B2 C1 Ni2 Y1 (space group I4/mmm), -2% equibiaxial strain in (001) by DFT (PBEsol) → phonon-limited in-plane resistivity ρ_ab at 300 K 31.66 uOhm cm, c-axis resistivity due to electron-phonon scattering at 300 K 32.56 uOhm cm, EPC constant λ 0.787, electron mean free path at 300 K 3.949 nm; vs experimental value: unstrained B2 C1 Ni2 Y1 (I4/mmm): resistivity = 50 μΩ cm (polycrystal, 300 K, four-probe)
L12 ScAl3 (space group Pm-3m), +2.4% biaxial strain in the (111) plane by r2SCAN meta-GGA → ab-plane ρ × λ 12.99 10⁻¹⁶ Ω m², ρ_0 × λ (∥ c) 13.33 10⁻¹⁶ Ω m², E(ε) − E(0) 12.53 meV/atom, mean in-plane normal stress in the tension-positive convention 4.741 GPa
B3N2As (space group I-4m2), +1.6% biaxial strain in the (001) plane, other dimensions held by DFT (PBEsol) → E(ε) − E(0) 7.776 meV/atom, mean in-plane normal stress in the tension-positive convention 9.316 GPa
3C-SiC (space group F-43m), +1.8% shear strain between [001] and [110] by DFT (PBEsol) → lowest zone-centre optic mode frequency (negative when imaginary) 776.4 1/cm